Compound & Symmetry & Case & Theory & Volume [Å³ per atom] & measured \\
\hline
hexagonal BiTeF & P6$_3$mc & - & DFT (LDA) & 25.4 & - \\
monoclinic Sn$_2$ZnMgP$_4$O$_{16}$ & C2/m & - & DFT (r2SCAN) & 11.4 & - \\
rock-salt HfN & Fm-3m & - & SOGGA11 & 11.6 & volume = 11.53 Å³/atom (diffraction) \\
rhombohedral Rh$_3$Hf$_2$Y$_2$ & R$\bar{3}$m & - & DFT (PBEsol) & 20.5 & - \\
tetragonal PdMn$_2$Hf$_3$ & P4/mmm & (110) biaxial strain, ε = -2% & DFT (r2SCAN) & 15.9 & - \\
tetragonal ZnRh$_5$Fe$_4$ & P4/mmm & - & DFT (PBEsol) & 13.0 & - \\
tetragonal Ga$_2$Au$_2$Sr & P4/nmm & - & HSEsol+SOC & 20.7 & - \\
NbSeSH & R3m & -3% uniaxial strain along [11-20] & PET-OMat-S+D3(BJ) (machine-learned potential) & 15.3 & - \\
monoclinic Al$_4$Au$_2$Sc$_3$ & C2/m & - & hybrid DFT (HSE06) & 18.5 & - \\
monoclinic Na$_3$BrI$_2$ & Cc & - & DFT (PBEsol) & 40.4 & - \\
monoclinic W$_3$TaC$_2$N$_2$ & Cm & - & DFT (PBEsol) & 10.3 & - \\
monoclinic ZrLi$_2$Na$_2$S$_2$O$_2$ & C2/m & - & hybrid DFT (HSE06) & 15.0 & - \\
orthorhombic Rh$_2$GeAs & Pmc2$_1$ & - & hybrid DFT (HSE06) & 15.1 & - \\
trigonal BeZnSeTe & P3m1 & - & hybrid DFT (HSE06) & 22.8 & - \\
RuCoNi2Si8 & R-3m & at 6 GPa & SevenNet-l3i5 (machine-learned potential) & 13.1 & - \\
monoclinic C$_9$H$_{10}$N$_2$ & P2$_1$ & - & HSE06+D3 & 9.2 & volume = 9.33 Å³/atom (153 K, diffraction) \\
orthorhombic Ga$_3$InZn$_4$Zr$_8$ & Immm & - & DFT (PBEsol) & 18.3 & - \\
CuAl5Se8 & F-43m & - & PET-OMat-S (machine-learned potential) & 21.4 & - \\
In4Ga2Sb3As3 & P-4m2 & - & DFT (PBEsol) & 29.4 & - \\
tetragonal Ag$_2$O & P4$_2$/mnm & - & DFT (LDA) & 14.6 & Ag2O (Pn-3m): volume = 17.98 Å³/atom (diffraction) \\
Ir4AgCu & Amm2 & +1.2% uniaxial strain along [010] & DFT (r2SCAN) & 14.4 & - \\
tetragonal MnZrGe & I4/mmm & uniaxially strained by +2.25% along [001] & BEEF-vdW & 16.8 & - \\
trigonal MoVS$_3$Se & P3m1 & - & HSE06+D3(BJ) & 17.0 & - \\
monoclinic Sn$_3$Ni$_3$Au & Cm & - & PET-OMat-S (machine-learned potential) & 17.7 & - \\
triclinic C$_6$H$_{16}$Cu$_2$N$_2$O$_{12}$ & P$\bar{1}$ & - & MACE-MPA-0+D3(BJ) (machine-learned potential) & 9.6 & volume = 9.22 Å³/atom (293 K, diffraction) \\
monoclinic Pb$_2$BaCs$_2$Te$_4$ & C2/m & - & MACE-MPA-0+D3(BJ) (machine-learned potential) & 43.5 & - \\
cubic BiInCs$_2$I$_6$ & Fm$\bar{3}$m & (111) biaxial strain, ε = -3% & DFT (r2SCAN) & 49.0 & - \\
hexagonal NbTe$_2$ & P6$_3$/mmc & (0001) biaxial strain, ε = +1% & r2SCAN+D3(BJ) & 26.8 & unstrained NbTe2 (C2/m): volume = 26.20 Å³/atom (diffraction) \\
rhombohedral Co$_3$RhNb$_2$ & R$\bar{3}$m & - & MACE-MPA-0 (machine-learned potential) & 13.5 & - \\
In2SnGeTe4 & P2/m & - & SOGGA & 28.2 & - \\
orthorhombic MoSrO$_3$ & Imma & - & DFT (PBEsol) & 12.3 & - \\
rhombohedral SnSi$_7$C$_2$Ge$_6$ & R3m & (0001) biaxial strain, ε = +0.8% & BEEF-vdW & 20.2 & - \\